{"formula": "TiN", "case": "+0.75% equibiaxial strain in (110)", "xc": "PET-OMat-S (machine-learned potential)", "remark": "without LO-TO splitting", "top zone-centre optical mode [1/cm]": 485}
{"formula": "Ba2SrPb3O9", "sg": "Cmmm, no. 65", "xc": "MACE-MPA-0 (machine-learned potential)", "remark": "without LO-TO splitting", "top zone-centre optical mode [1/cm]": 630}
{"formula": "PtCu3", "sg": "Pm-3m", "xc": "MACE-MPA-0 (machine-learned potential)", "remark": "without LO-TO splitting", "top zone-centre optical mode [1/cm]": 214}
{"formula": "Ruddlesden-Popper Sr2TiO4", "sg": "I4/mmm", "case": "at 10 GPa", "xc": "rigid-ion Morse (force field)", "remark": "without LO-TO splitting", "top zone-centre optical mode [1/cm]": 780, "measured": "Sr2TiO4 (I4/mmm) at ambient pressure: highest zone-centre phonon 578 cm⁻¹ (powder, Raman)"}